Calculated properties

PBE+D3(BJ) predicts that 3R-tantalum diselenide in R3m has a mean atomic volume of 21 Å3/atom. In experiments on TaSe2 (P63/mmc), the volume is 21.67 Å³/atom (diffraction).
PBEsol gives HfGeSiN$_4$ in Cc a mean atomic volume of 11 Å3/atom.
r²SCAN gives Na$_2$Sn$_5$Bi in I4/mmm a mean atomic volume of 27 Å3/atom.
PBE+D3(BJ) predicts that SnSSe in P3m1 has a mean atomic volume of 24 Å3/atom.
PBE gives Ca$_2$MgPtPd in Imm2 a mean atomic volume of 23 Å3/atom.
Buckingham (force field) gives titania(B) a mean atomic volume of 12 Å3/atom. Experiment gives TiO2 (P42/mnm) a volume of 10.41 Å³/atom (diffraction).
PET-OMat-S (machine-learned potential) gives half-Heusler TiNiSi a mean atomic volume of 14 Å3/atom. Experimentally, TiNiSi (Pnma) has a volume of 13.19 Å³/atom (diffraction).
PET-MAD-S 1.6 (machine-learned potential) predicts that AuGe$_2$ in Fm-3m has a mean atomic volume of 20 Å3/atom.
LDA predicts that Mg4ZrGeO8 in I-4 has a mean atomic volume of 13 Å3/atom.
AM05 gives ordered Rb$_{0.5}$Na$_{0.5}$F in P4/mmm a mean atomic volume of 19 Å3/atom.
PET-OMAD-S (machine-learned potential) predicts that Te2MoO9 in P-3m1 has a mean atomic volume of 14 Å3/atom.
SevenNet-0 (machine-learned potential) gives InAlN2 in R-3m a mean atomic volume of 11 Å3/atom.
PBEsol predicts that LiBi in P4/mmm has a mean atomic volume of 23 Å3/atom.
PET-MAD-S 1.6+D3(BJ) (machine-learned potential) gives Cs2TiBrCl5 in I4mm a mean atomic volume of 30 Å3/atom.
PBEsol predicts that Cu$_4$BiAsP$_2$S$_4$ in Pm has a mean atomic volume of 19 Å3/atom.
PBE gives GeSi$_2$N$_4$ in Pm a mean atomic volume of 11 Å3/atom.